First-principles data

HSE06 predicts that RhMo2V3 in No. 123 has a calculated electronic band gap of 0.0 eV. MACE-MPA-0 (machine-learned potential) gives HfAl2ZnO6 in No. 146 a cell volume per atom of 10 Å3/atom. HSE06 predicts that Bi2MgSr2 in No. 36 has a calculated smallest valence-to-conduction band gap at the same k-point of 0.976 eV. LDA gives CdN6 in No. 5 (-1.2% uniaxial strain along [100]) a cell volume per atom of 13 Å3/atom. r2SCAN gives TiSi2C3 in No. 25 a formation energy from the elements of -0.2 eV per atom. r2SCAN predicts that GaHg2AuS4 in No. 121 has a lowest ω_opt(Γ) (< 0 if imaginary) of -30.57 cm⁻¹. r2SCAN predicts that CuAu2SbSe4 in No. 121 (at 0.5 GPa) has a relative volume change of -0.786 %. mTASK predicts that CsC4N3 in No. 2 has an electron band mass of 6.17 m0. HSE06 predicts that ZnHfO3 in R3c (on the lattice of ZnGeO3) has a calculated electronic band gap of 6.1 eV. r2SCAN+D3(BJ)-ATM gives C in No. 227 (+2.25% shear strain between [001] and [110]) an ε(0) of 6. In the lab, unstrained C (cubic, Fd-3m) shows a static permittivity of 5.7. r2SCAN+rVV10 predicts that RuCaO4 in No. 88 (-1% biaxial strain in the (001) plane) has a largest local spin magnetic moment μ_spin of 0.905 Bohr magnetons, a strain energy per atom of 1.555 meV per atom and a mean in-plane stress σ∥ (positive = tensile) of -1.999 GPa. PET-OMAD-S (machine-learned potential) predicts that Zn4Pt3Pd in No. 123 has a compression modulus of 177 GPa. PBEsol predicts that PtZnSb in No. 216 has a compression modulus of 123 GPa. r2SCAN predicts that GaInV10 in No. 12 (+2% biaxial strain in the (100) plane, other dimensions held) has a lowest ω_opt(Γ) (< 0 if imaginary) of 69.82 cm⁻¹. HSEsol predicts that Cu2SiS2Te in No. 44 (at 4 GPa) has a calculated electronic band gap of 1.5 eV. HSE06 gives CuRb3I2 in No. 71 (+1.5% biaxial strain in the (001) plane) a d_max from Rb to its first coordination shell of 3.759 Å and a relative change in the (001) interplanar spacing of -1.156 %. LDA gives PbSc2RuO6 in R3 (+2% biaxial strain in the (0001) plane, other dimensions held) a net spin moment of 0.2 μ_B/atom. PET-OMat-S (machine-learned potential) gives NiHfSc in No. 129 (remark: without LO-TO splitting) a highest Γ-point phonon frequency of 247 cm⁻¹. PBEsol predicts that SnIn2S in No. 122 (-0.75% biaxial strain in the (001) plane) has a lowest ω_opt(Γ) (< 0 if imaginary) of 36.15 cm⁻¹. PET-OMAD-S (machine-learned potential) predicts that AgScBaS2Se in No. 63 has a Hill-averaged shear modulus GH of 15.14 GPa, a Hill Young's modulus EH of 41.45 GPa, a Poisson's ratio (Voigt–Reuss–Hill average) of 0.369, a longitudinal wave velocity of the polycrystalline aggregate of 3.742 km s⁻¹, a speed of sound (shear waves, polycrystal) of 1.706 km s⁻¹ and a θD from the mean sound velocity of 201.2 K. r2SCAN+D3(BJ) predicts that trigonal Se in No. 152 (-1% biaxial strain in the (10-10) plane) has a cell volume per atom of 27 Å3/atom. In the lab, unstrained Se (P3121) shows a volume of 26.10 Å³/atom (diffraction). r2SCAN gives WSiGe in P3212 (on the lattice of TaSiGe) (remark: without LO-TO splitting) a highest Γ-point phonon frequency of 349 cm⁻¹. PBEsol gives Si7Ge in No. 215 a formation energy from the elements of 0.0 eV per atom. r2SCAN predicts that HfK2TeO6 in No. 225 (+1.2% uniaxial strain along [001]) has a lowest ω_opt(Γ) (< 0 if imaginary) of 138.2 cm⁻¹, a one-third of the trace of the high-frequency dielectric tensor of 3.867, a n_avg (long-wavelength limit, mean over directions) of 1.967 and a birefringence (ne − no) of 0.005.